DFT results

Compound & Symmetry & Case & experimental value & Functional & Result \\
\hline
B₃N₂As & I-4m2, no. 119 & -2.4% uniaxial strain along [001] & - & DSH & theoretical Eg^dir 2.023 eV \\
Cd₂PbSrO₂S₂ & P3m1, no. 156 & - & - & DFT-LDA & theoretical Eg^dir 1.707 eV \\
NbInF₆ & Fm-3m, no. 225 & - & - & DD-r2SCANH & theoretical Eg^dir 6.688 eV \\
ordered Mg₀.₂Zn₀.₈Te & I-4m2, no. 119 & - & - & MS-PBEl & theoretical Eg^dir 1.573 eV \\
Ca2MgH6 & P-3m1 & - & - & DFT-LDA & theoretical Eg^dir 2.313 eV \\
NaHSe & R-3m, no. 166 & - & - & mTASK & theoretical Eg^dir 5.194 eV \\
ScInRb₂S₄ & P2/m, no. 10 & - & - & HSE06 hybrid DFT & theoretical Eg^dir 2.702 eV \\
BiNaSTe & R3m, no. 160 & - & - & DD-RSH-CAM & theoretical Eg^dir 2.165 eV \\
ScLiSSe & P3m1, no. 156 & - & - & HSE06 hybrid DFT & theoretical Eg^dir 3.338 eV; harmonic average of the effective mass of holes over crystal directions 0.417 m0 \\
zinc-blende AlN & - & +1.5% biaxial strain in the (001) plane & AlN (F-43m): smallest direct gap 5.93 eV (film, spectroscopic ellipsometry) & DSH & theoretical Eg^dir 5.996 eV \\
Zn₃Cd₂S₂Se₃ & Imm2, no. 44 & +0.5% biaxial strain in the (001) plane & - & DFT-LDA & theoretical Eg^dir 0.756 eV \\
ZnSr₂O₂Br₂ & C2/m, no. 12 & - & - & r2SCAN-L & theoretical Eg^dir 4.020 eV \\
ordered Si₁.₅Ge₀.₅C₃ & Cm, no. 8 & -0.75% biaxial strain in the (100) plane & - & RS-DDH & theoretical Eg^dir 1.826 eV \\
BaCO₃ & R3m, no. 160 & -1% biaxial strain in the (0001) plane & - & HSEsol & theoretical Eg^dir 6.434 eV; ΔE vs. the undeformed cell 1.086 meV per atom; half-trace of the in-plane stress tensor (compression negative) -1.108 GPa \\
Zn3Ga3Si2TaO14 & P321 & - & - & DFT-LDA & theoretical Eg^dir 2.949 eV \\
LaKS₂ & R-3m, no. 166 & -1.5% uniaxial strain along [1-100] & - & DD-RSH-CAM+SOC & theoretical Eg^dir 4.444 eV \\
Al₂Ga₂InSb₅ & I-4m2, no. 119 & - & - & MS-B86bl & theoretical Eg^dir 0.358 eV \\
B4P3N & Imm2 & +2% biaxial strain in the (010) plane & - & GFN1-xTB (tight binding) & theoretical Eg^dir 0.703 eV \\
PbSi₄C₅ & I-4, no. 82 & - & - & GGA-PBEsol & theoretical Eg^dir 2.352 eV \\
Zn₂MgAs₂ & P-3m1, no. 164 & - & - & evGW0@r2SCAN & theoretical Eg^dir 1.611 eV \\
Tl₂O₂ClI & Pmm2, no. 25 & +3.6% biaxial strain in the (001) plane & - & HSE06+D3(BJ) & theoretical Eg^dir 0.849 eV; ΔE vs. the undeformed cell 20.89 meV per atom; half-trace of the in-plane stress tensor (compression negative) 4.141 GPa \\
InK₂CsCl₆ & R3, no. 146 & -1% biaxial strain in the (0001) plane & - & LAK & theoretical Eg^dir 4.730 eV \\
ordered Mg₀.₅Zn₀.₅Se & R3m, no. 160 & -3.6% biaxial strain in the (0001) plane & - & RS-DDH & theoretical Eg^dir 2.947 eV \\
AgLi₂AsS₄ & I-42m, no. 121 & +3% biaxial strain in the (100) plane & - & HLE17 & theoretical Eg^dir 2.075 eV \\